DFT results

revTPSS gives Sr3V2O8 [R-3m] a volume of 14.2 Å³ per atom. Experimentally, it has a volume of 14.10 Å³/atom (diffraction). rev-vdW-DF2 predicts that Sn4PbGeSi2 [Cm] has a volume of 30.6 Å³ per atom.